LaCuTe (space group P$\bar{6}$m2) was studied in HSE06, where its ΔE$_f$ equals -0.97 eV atom⁻¹. Within r2SCAN, In$_2$Al$_5$Sb$_4$As$_3$ (space group R3m) (under 3 GPa) is found to have a lowest zone-center optical phonon frequency (negative if imaginary) of 27.24 1/cm. Li2TlPO4 (space group I-42m) (-1.5% uniaxial strain along [100]) was studied in PET-MAD-S 1.6 (machine-learned potential), where its mean atomic volume equals 12.4 Å³/atom. BaMg$_2$AgAl (space group I4mm) was studied in PBEsol, where its ρ(300 K) equals 42.5 μΩ·cm. gamma-Ca$_2$SiO$_4$ (space group Pnma) was studied in r2SCAN+D3(BJ), where its mean atomic volume equals 13.5 Å³/atom. In the lab, Ca2SiO4 (Pnma) shows a volume of 13.81 Å³/atom (diffraction). BeCdHg$_2$Te$_4$ (space group P$\bar{4}$2m) was studied in r2SCAN, where its lowest zone-center optical phonon frequency (negative if imaginary) equals 18.44 1/cm, its mean phonon thermal conductivity κ$_{ph}$ at a temperature of 300 K equals 1.330 W/m-K, its 300 K lattice thermal conductivity (LTC) transverse to the c axis equals 1.425 W/m-K and its Tr(κ$_L$)/3 at 300 K with zero isotopic mass variance equals 1.337 W/m-K. KTe (space group Pbam) was studied in r2SCAN (remark: doubtful), where its average high-frequency dielectric constant equals 6.147 and its orientationally averaged refractive index in the long-wavelength limit equals 2.479. Within r2SCAN, Mn$_2$FePb (space group P4/mmm) (remark: doubtful; without LO-TO splitting) is found to have a highest-frequency Γ mode without LO–TO splitting of 212 1/cm. MgWO$_4$ (space group I4$_1$/a) was studied in LDA, where its theoretical E$_g$ equals 2.88 eV. As measured, MgWO4 (wolframite, monoclinic, P2/c) has a band gap of 4.06 eV. hexagonal WO$_3$ (space group P6/mmm) was studied in PBEsol, where its mean atomic volume equals 15.0 Å³/atom. Measurements on it find a volume of 14.99 Å³/atom (diffraction). Within LDA, Sn$_2$Si$_2$CGe$_3$ (space group Amm2) (remark: doubtful: the k-mesh, or the interpolation on it, may be too coarse) is found to have an average DOS within approximately ±0.2 eV of the Fermi level of 0.141 states/eV per atom. Within HSE06, ordered GaAl$_{0.5}$In$_{0.5}$NAs (space group Pm) is found to have a theoretical E$_g$ of 0.00 eV. Within HSE06, In5As4Sb (space group R3m) (at 0.5 GPa) is found to have a theoretical E$_g$ of 0.00 eV. Within HSE12s, CuBiS2 (space group I-42d) is found to have a theoretical lowest direct bandgap of 1.604 eV. As measured, CuBiS2 (Pnma) has a band gap of 1.65 eV (approximate value). B2 ScPt (space group Pm-3m) was studied in PBEsol, where its average DOS within approximately ±0.2 eV of the Fermi level equals 0.631 states/eV per atom, its mean Fermi speed equals 6.923 10⁵ m/s, its Voigt–Reuss–Hill shear modulus equals 44.37 GPa, its Young's modulus (Voigt–Reuss–Hill average) equals 121.4 GPa, its c$_{11}$ equals 191.0 GPa and its c$_{12}$ equals 133.6 GPa. SiSH$_2$ (space group Cm) was studied in rVV10 (remark: doubtful), where its lowest zone-center optical phonon frequency (negative if imaginary) equals 57.62 1/cm. CaCu$_5$ (space group F$\bar{4}$3m) was studied in optB86b-vdW, where its mean atomic volume equals 14.5 Å³/atom. YNiAuZn (space group R3m) (+1.5% biaxial strain in the (0001) plane) was studied in r2SCAN, where its average DOS within approximately ±0.2 eV of the Fermi level equals 0.555 states/eV per atom, its mean Fermi speed equals 5.535 10⁵ m/s, its ΔE vs. the undeformed cell equals 4.065 meV/atom and its average in-plane stress (σ$_{xx}$ + σ$_{yy}$)/2 (tensile > 0) equals 2.259 GPa. AuSr6N (space group C2/m, monoclinic) was studied in LDA, where its average DOS within approximately ±0.2 eV of the Fermi level equals 0.699 states/eV per atom. Within PET-MAD-S 1.6+D3(BJ) (machine-learned potential), Ca$_2$In$_2$Se$_5$ (space group P$\bar{3}$m1) is found to have a ΔE$_f$ of -1.41 eV atom⁻¹. Within r2SCAN+D3(BJ), YHfInGa (space group F-43m) is found to have a ΔE$_f$ of -0.33 eV atom⁻¹. Within PBEsol, MgV$_2$O$_6$ (space group C2/m) (under 8 GPa) is found to have a lowest zone-center optical phonon frequency (negative if imaginary) of 180.0 1/cm, a mean phonon thermal conductivity κ$_{ph}$ at a temperature of 300 K of 7.151 W/m-K and a Tr(κ$_L$)/3 at 300 K with zero isotopic mass variance of 7.171 W/m-K. VTa2NbC4 (space group Pmmm) was studied in PBEsol, where its bulk modulus B$_0$ equals 329 GPa. Within MACE-MPA-0 (machine-learned potential), La$_2$NiCu (space group Amm2) (using the La$_2$PdCu cell parameters) (remark: without LO-TO splitting) is found to have a highest-frequency Γ mode without LO–TO splitting of 124 1/cm. Sc$_2$O$_2$S (space group P$\bar{3}$m1) ((0001) plane strained biaxially by +3%) was studied in HSE06, where its theoretical lowest direct bandgap equals 3.952 eV. Within HSE06, Cd$_2$HgZn$_3$Se$_6$ (space group P3m1) is found to have a theoretical lowest direct bandgap of 1.217 eV and a hole eff. mass (directional harmonic avg.) of 0.343 m_e. Sr$_2$CaSnTe$_2$Se$_2$ (space group P2/m) (under +1.2% shear between [001] and [010]) was studied in N12, where its theoretical lowest direct bandgap equals 1.704 eV. BaRuNiAs$_2$ (space group I$\bar{4}$m2) was studied in HSEsol+SOC, where its theoretical E$_g$ equals 0.00 eV. Within PBEsol, BaPO$_3$ (space group C2/m) (remark: doubtful: it relaxed to a cell whose proportions differ from the given one's by over 8%) is found to have a ΔE$_f$ of -2.12 eV atom⁻¹. Pd$_5$Li (space group Cmmm) was studied in r2SCAN, where its mean atomic volume equals 14.5 Å³/atom. ordered SrMg$_{0.5}$Zn$_{0.5}$ (space group P4/mmm) (under +2.25% shear between [100] and [001]) was studied in PBEsol+SOC, where its lowest zone-center optical phonon frequency (negative if imaginary) equals 79.09 1/cm. Within SG4, CsBrF$_6$ (space group R$\bar{3}$m) ((11$\bar{2}$0) plane strained biaxially by +1.5%) (remark: without LO-TO splitting) is found to have a highest-frequency Γ mode without LO–TO splitting of 546 1/cm. In the lab, unstrained CsBrF6 (R-3) shows a highest zone-centre phonon of 562 cm⁻¹ (powder, Raman).